Sr2HfMnO6 (P4/mmm); DFT-PBEsol (remark: not the ground state); maximum spin magnetic moment on a single atom: 2.788 Bohr magnetons
Fe2OS (R3m); DFT-PBEsol (remark: doubtful); DOS within ~0.2 eV of EF: 0.508 states/eV per atom
CdMgTe2 (P3m1), +3% [11-20] uniaxial strain; PBE0@PBE; calculated smallest direct gap: 2.800 eV
TiZrPbSrO6 (Pmm2), +1.5% [001] uniaxial strain; DFT-HSE06; calculated smallest direct gap: 4.332 eV
NbHf4 (P-3m1); DFT (LDA); DOS within ~0.2 eV of EF: 0.916 states/eV per atom
NbZr2HfO8 (P-4m2); DFT-PBEsol; a-axis length: 3.564 angstrom; lattice parameter c: 10.21 angstrom; calculated density: 7.447 g/cm3; mean nearest-neighbor separation: 2.062 angstrom
MoTe2 (molybdenum ditelluride), two-dimensional (2D) nanosheet, uniaxial ΔL/L0 = +1.5% along the in-plane direction orthogonal to a shortest lattice vector; PW91; DOS within ~0.2 eV of EF: 0.247 states/eV per atom
AlAg3 (Pm-3m); DFT-PBEsol; calculated density: 8.967 g/cm3; mean nearest-neighbor separation: 2.842 angstrom; a-axis length: 4.019 angstrom; average of the 12 shortest interatomic distances from the Ag site: 2.842 angstrom; vs measured: AlAg3 (Mn type (cP20), P4332): density = 8.7 g/cm³
Zn2SSe (R3m), +0.8% [0001] uniaxial strain; SevenNet-0 (machine-learned potential); E_strained − E_unstrained: 0.400 meV atom⁻¹; uniaxial stress σ (positive in tension): 0.731 GPa
CsCl-type RbBr (Pm-3m); PW91; orientationally averaged effective hole mass (harmonic average): 1.133 m_0
weberite-type TaY3O7 (C2221), -2% [010] uniaxial strain; DFT-PBEsol; mean atomic volume: 13 Å^3/atom; vs measured: unstrained TaY3O7 (C2221): volume = 13.17 Å³/atom (diffraction)
anatase TiO2 (I41/amd); GLLB-SC; calculated band gap Eg: 4.2 eV; vs measured: band gap = 3.3 eV (anatase)
rhombohedral LaGaO3 (R-3c), +2.4% biaxial strain in the (0001) plane, other dimensions held; DFT-PBE; E_strained − E_unstrained: 16.00 meV atom⁻¹; half-trace of the in-plane stress tensor (compression negative): 8.659 GPa
Pt4TiSi3 (Pm), -0.8% biaxial strain in the (010) plane; DFT-PBEsol; mean atomic volume: 15 Å^3/atom
CdZnSSe (P3m1), +2% biaxial strain in the (0001) plane; Stillinger-Weber (force field) (remark: without LO-TO splitting); highest Γ-point phonon frequency: 411 cm^-1
Nb (niobium metal); SCAN; DOS within ~0.2 eV of EF: 1.487 states/eV per atom; Fermi velocity averaged over the Fermi surface: 5.729 10⁵ m/s; elastic stiffness coefficient c11: 253.8 GPa; elastic stiffness coefficient c12: 140.1 GPa; elastic stiffness coefficient c44: -0.32 GPa; vs measured: C11 = 246 GPa (single crystal, 300 K), C12 = 134 GPa (single crystal, 300 K), C44 = 28.4 GPa (bcc)
GeSi2O6 (C222), -1% [001] uniaxial strain; DFT-r2SCAN; calculated band gap Eg: 5.0 eV
spinel tricobalt tetrasulfide, (001) in-plane biaxial strain of +2.25%; DFT-r2SCAN; mean atomic volume: 14 Å^3/atom; vs measured: unstrained Co3S4 (Fd-3m): volume = 14.91 Å³/atom (diffraction)
Au3PdSr2Ge4 (Ibam), Ibam ordering, 25% unlike pairs; PET-OMat-S (machine-learned potential); formation energy from the elements: -0.6 eV per atom
MoSeTe (P-6m2); rev-vdW-DF2; mean atomic volume: 23 Å^3/atom
TiMo3S5Se3 (P3m1); optB88-vdW (remark: doubtful: it includes the strain energy of another functional's geometry); formation energy from the elements: -0.9 eV per atom
Li2PdIn (F-43m); WC; Fermi-level density of states: 0.383 states/eV per atom; Fermi velocity averaged over the Fermi surface: 8.665 10⁵ m/s
MoVNbO8 (Cm), +1% [001] uniaxial strain; DFT-r2SCAN; mean atomic volume: 14 Å^3/atom
Li2Na3Cl5 (C2/m); DFT-PBE; calculated smallest direct gap: 5.299 eV
SbNbO4 (Pnna); HSE06@PBE; calculated smallest direct gap: 3.945 eV; vs measured: SbNbO4 (Pna21): band gap = 3.1 eV (powder, diffuse reflectance)
TiV2 (Fd-3m), -1.5% uniaxial strain along [111]; DFT-PBEsol; mean atomic volume: 14 Å^3/atom
B1 cesium bromide, at 2 GPa; DFT-PBE; mean atomic volume: 44 Å^3/atom
Zn2CdO3 (P63mc), under uniaxial strain of +2.4% in the [0001] direction, other dimensions fixed; PET-OMAD-S (machine-learned potential); E_strained − E_unstrained: 4.885 meV atom⁻¹; uniaxial stress σ (positive in tension): 4.969 GPa
SnGeTe2 (R-3m); PET-MAD-S 1.6 (machine-learned potential); minimum optical phonon frequency ω_min at the Γ point (imaginary modes negative): -60.42 cm^-1
Bi3K4 (Cmcm); PET-OMat-S (machine-learned potential); incompressibility: 13 GPa
GeBiSbSe4 (I-4m2); DFT-PBE; formation energy from the elements: -0.2 eV per atom
Pb5S2Se2Te (I-4m2), at 1 GPa; SevenNet-l3i5 (machine-learned potential); mean atomic volume: 33 Å^3/atom